Computed values

According to DFT-PBEsol, a neutral Pd vacancy in LaPdCu4 [R3m] (24-atom cell, from the pure elements) has a defect formation energy of 1.56 eV.

At the WC level, gamma-CsPbI3 [Pnma] (remark: doubtful: it includes the strain energy of another functional's geometry) shows an energy of formation of -1.36 eV per atom. In experiments on it, the formation enthalpy is -538.9 kJ/mol (solution calorimetry in DMSO).

At the DFT-PBE level, orthorhombic ordered Sn₀.₂Si₀.₈C [Imm2, No. 44] shows a hole mass (harmonic mean over directions) of 0.594 m_e.

At the DFT-PBEsol level, the (101) surface of ThCr2Si2-type BaRu2As2 [I4/mmm] (11.9 Å film) shows a computed band gap of 0.00 eV. Experimentally, bulk BaRu2As2 (I4/mmm) has a band gap of 0 eV (metallic, no gap).

According to DFT-PBE, Mn substituting for Ag in KAg2SbS4 [I-42m] (1 in 8) (remark: doubtful) has a substitution energy of -0.25 eV.

At the DFT-r2SCAN level, a (110)-oriented B1 lanthanum monoantimonide surface (9.1 Å slab) shows an ionization potential of 3.60 eV.

According to PET-OMAD-S (machine-learned potential), a (100)-oriented orthorhombic ordered GaP₀.₅As₀.₅ surface [Pmn2₁, No. 31] (7.9 Å slab) has a surface energy of 0.67 J/m².

According to DFT-PBE, a (11-20)-oriented trigonal ordered AlP₀.₅As₀.₅ surface [P3m1, No. 156] (7.9 Å slab) has an electron affinity of 3.99 eV.

According to DFT-PBEsol, a free-standing 2D crystal of Ga₃In₃S₃TeSe₂ (remark: doubtful) has an electron affinity of 3.78 eV.

According to DFT-PBEsol, a (001)-oriented rocksalt indium(III) nitride surface (11.6 Å slab) has a mean distance to the nearest neighbour of 2.305 Å, a distance between the film's outermost nuclei of 9.259 Å and a shortest distance between two atoms of 2.298 Å.

At the optB88-vdW level, a (11-20)-oriented rhombohedral Zr₂CN surface [R-3m, No. 166] (9.8 Å slab) shows a density of states within about 0.2 eV of the Fermi level of 0.419 states/eV per atom.

According to MACE-MPA-0 (machine-learned potential), a (110)-oriented zincblende niobium mononitride surface (8.4 Å slab) has a surface energy of 0.98 J/m².

At the DFT-PBEsol level, P at a substitutional site in a sheet of carbon (C) (3.12% P-doped) shows an electron affinity of 4.29 eV.

At the DFT-HSE06 level, Sb substituting for S in a sheet of HfS2 (12.5% Sb) (remark: doubtful: the moment doesn't fit the electron count, so bands are partly filled on this k-mesh) shows a computed widest gap near the Fermi level of 0.623 eV, a computed gap between filled and empty levels of 0.000 eV, a net spin moment of the cell of 0.556 μB and a largest spin moment on one atom of 0.175 μB.

At the PBE+D3(BJ) level, neutral antisite Sb on the P sublattice in trigonal ordered GaP₀.₅Sb₀.₅ [P3m1, No. 156] (36-atom supercell, referenced to the pure elements) (remark: doubtful: it includes the strain energy of another functional's geometry) shows a defect formation energy of 0.17 eV.

At the DFT-PBEsol level, a (11-20)-oriented trigonal BiInAuNi₂ surface [P3m1, No. 156] (6.5 Å slab) shows a mean distance to the nearest neighbour of 2.585 Å, a distance between the film's outermost nuclei of 4.833 Å and a shortest distance between two atoms of 2.550 Å.

According to DFT-PBEsol, Zn2Al3 [C2/m] has a density of states within about 0.2 eV of the Fermi level of 0.355 states/eV per atom.

According to DFT (LDA), the (11-20) surface of Ga2NP [R3m] (3.5 Å film) has an electron affinity of 3.63 eV.

At the GFN1-xTB (tight binding) level, monoclinic ordered Sn₀.₅Si₂.₅C [Cm, No. 8] shows a density of states within about 0.4 eV of the Fermi level of 0.298 states/eV per atom and a highest zone-centre vibration of the computed cell of 751.5 cm⁻¹.

At the HSE06@PBE level, a neutral Ge vacancy (4-fold site) in γ-germanium(IV) nitride [Fd-3m, No. 227] (28-atom supercell) (remark: doubtful) shows a computed widest gap near the Fermi level of 1.280 eV.

At the optB88-vdW level, a neutral Ta vacancy in trigonal Ti₃TaN₄ [P-3m1, No. 164] (32-atom supercell) shows a density of states within about 0.4 eV of the Fermi level of 0.593 states/eV per atom.

At the DFT-r2SCAN level, a (001)-oriented orthorhombic WTa₂Si₆ surface [C222, No. 21] (13.1 Å slab) (remark: doubtful: it includes the strain energy of another functional's geometry) shows a surface energy of 2.34 J/m².

At the DFT-PBEsol level, a (0001)-oriented rhombohedral indium sesquioxide surface (9.8 Å slab) (remark: doubtful: it includes the strain energy of another functional's geometry) shows a surface energy of 1.10 J/m².

At the rev-vdW-DF2 level, Lu at the La position in rhombohedral Mg₁₇La₂ [R-3m, No. 166] (1-in-4 replacement) (remark: doubtful: it includes the strain energy of another functional's geometry) shows a substitution energy of 1.34 eV.